Calculated properties

Task: estimate the PBEsol result for the neutral Si vacancy in 2H-SiC (48-atom cell).
Answer: average outward displacement of the defect's nearest neighbors 0.154 Å and max. displacement of host atoms 0.166 Å

Task: estimate the HSE06@PBE result for a 2D sheet of Sb2SeTe2 (R3m) (1 layer).
Answer: computed band gap 1.18 eV
As measured, bulk Sb2SeTe2 (alloy, R-3m) has a band gap of 0.42 eV (98 K, FTIR).

Task: estimate the PBE result for vanadium incorporated on the Hf sublattice in WHfLi2O6 (R3) (1 in 4).
Answer: maximum atom-resolved spin moment 0.847 μB

Q: What does PBEsol give for a (010) slab of Al5Mg (about 7 Å thick ({110} on the underlying cubic axes), with Zn for the outermost Al)?
A: The E_vac − EF is 3.99 eV.

Task: estimate the PBEsol result for ZrHfCu (C2/m).
Answer: ΔEf -0.08 eV atom⁻¹

Q: What does PBE give for the neutral Co vacancy in CoIrTi2 (P4/mmm) (32-atom cell)?
A: The average outward displacement of the defect's nearest neighbors is -0.057 Å and the max. displacement of host atoms is 0.116 Å.

Task: estimate the PBE0@PBE result for SiGe(010) (Cm) (5.9 Å film, hydrogen-capped).
Answer: VBM depth below vacuum 5.45 eV

Task: estimate the rSCAN result for neutral As on the Ga site (next to 3 As and 1 P) in CuPt-ordered Ga2PAs (28-atom cell).
Answer: computed widest band gap in the vicinity of the Fermi level 0.573 eV and computed energy gap between occupied and unoccupied states 0.319 eV
Experiment gives undoped Ga2PAs (alloy, F-43m) a band gap of 2.0 eV (300 K).

Q: What does MS2 give for GeSb(001) (Fm-3m) (14.3 Å film)?
A: The E_vac − EF is 4.35 eV.

Q: What does PBE+D3(BJ) give for Si2N2O(110) (Cmc21) (18.7 Å film) (remark: doubtful: it includes the strain energy of another functional's geometry)?
A: The surface energy is 2.05 J/m².

Q: What does PBEsol give for Ni5PdCoMn (P4/mmm)?
A: The density of states within about 0.4 eV of the Fermi energy is 1.129 states/eV per atom, the spin polarization P close to the Fermi level is -52.01 % and the maximum atom-resolved spin moment is 3.464 μB.

Q: What does HSE06 give for Te incorporated on the Cl sublattice in B1 CsCl (1 in 16)?
A: The computed widest band gap in the vicinity of the Fermi level is 3.033 eV, the computed energy gap between occupied and unoccupied states is 1.206 eV, the net μ_spin per cell is 1 μB and the maximum atom-resolved spin moment is 0.468 μB.
In experiments on undoped CsCl (Pm-3m), the band gap is 8.3 eV.

Q: What does PBE+D3 give for GaInAsSb(11-20) (P3m1) (8.7 Å film)?
A: The VBM depth below vacuum is 4.85 eV.

Task: estimate the SCAN result for the neutral S vacancy (site 1 of 2) in Zn3S2Se (P3m1) (24-atom cell).
Answer: computed widest band gap in the vicinity of the Fermi level 1.572 eV and computed energy gap between occupied and unoccupied states 1.572 eV

Task: estimate the PBE result for Cd3SSe2(100) (I-4m2) (8.6 Å film).
Answer: VBM depth below vacuum 5.79 eV

Task: estimate the r2SCAN result for P substituting for O (1-fold site) in Zn4SnSiO8 (F-43m) (1 in 32).
Answer: ΔE_sub 5.83 eV

Task: estimate the PBE+D3(BJ) result for a 2D sheet of ZrHf3S4Se4 (P3m1) (1 layer).
Answer: average nearest-neighbor distance 2.590 Å, vertical distance between the top and bottom atoms 3.040 Å and cell parameter a 7.373 Å

Q: What does PBEsol give for the (100) surface of PtNi2 (Immm) (6.7 Å film)?
A: The magnetization M is 0.63 μ_B/atom.

Task: estimate the PBE result for Mo3NaS3(0001) (P63/m) (4.4 Å film).
Answer: VBM depth below vacuum 4.14 eV

Task: estimate the HSE06 result for mixed-valence perovskite AuCsBr3.
Answer: computed widest band gap in the vicinity of the Fermi level 1.438 eV and computed energy gap between occupied and unoccupied states 1.054 eV
Measurements on AuCsBr3 (I4/mmm) find a band gap of 1.6 eV (optical measurement).

Task: estimate the PBEsol result for a neutral Li interstitial in Al2Ga2N3P (P3m1) (32-atom cell, from the pure elements).
Answer: formation enthalpy 1.42 eV

Q: What does HSE06@PBE give for a sheet of MgZnCl4 (C2/m) (1 layer)?
A: The CBM depth below vacuum is 2.91 eV.

Task: estimate the PET-MAD-S 1.6 (machine-learned potential) result for Al2GaPAs2 (P1).
Answer: volume 22.1 Å³/atom

Task: estimate the PBE result for Si2CGe(010) (Cm) (5.2 Å film).
Answer: computed band gap 0.00 eV

Task: estimate the HSE06@PBE result for Y incorporated on the La sublattice in fergusonite NbLaO4 (1 in 4).
Answer: computed widest band gap in the vicinity of the Fermi level 6.024 eV and computed energy gap between occupied and unoccupied states 6.024 eV
When undoped NbLaO4 (monoclinic fergusonite, C2/c) is measured, the band gap is 4.35 eV (powder, UV-vis diffuse reflectance).

Task: estimate the PBEsol result for PdCo3(100) (Imm2) (7.7 Å film).
Answer: average nearest-neighbor distance 2.383 Å, geometric slab thickness excluding atomic radii 6.817 Å and minimum nearest-neighbour distance 2.314 Å

Q: What does LDA give for a neutral C interstitial in Zr3C2 (R-3c) (30-atom cell)?
A: The density of states within about 0.4 eV of the Fermi energy is 0.519 states/eV per atom.

Task: estimate the PBE+D3 result for Bi incorporated on the Se sublattice in Cd2MgSeTe2 (P3m1) (1 in 4).
Answer: net μ_spin per cell 1 μB and maximum atom-resolved spin moment 0.496 μB

Task: estimate the PBE result for Te8Se(100) (C2) (7.4 Å film) (remark: doubtful: it includes the strain energy of another functional's geometry).
Answer: surface energy 0.07 J/m²

Task: estimate the WC result for GaAlAu(110) (F-43m) (8.5 Å film) (remark: doubtful: it includes the strain energy of another functional's geometry).
Answer: surface energy 1.09 J/m²

Q: What does PBE give for the (11-20) surface of MgZnSSe (P3m1) (10.1 Å film)?
A: The average nearest-neighbor distance is 2.397 Å, the geometric slab thickness excluding atomic radii is 8.723 Å and the minimum nearest-neighbour distance is 2.285 Å.

Task: estimate the PBE result for the (010) surface of TaW (Cmmm) (13.9 Å film).
Answer: E_vac − EF 4.77 eV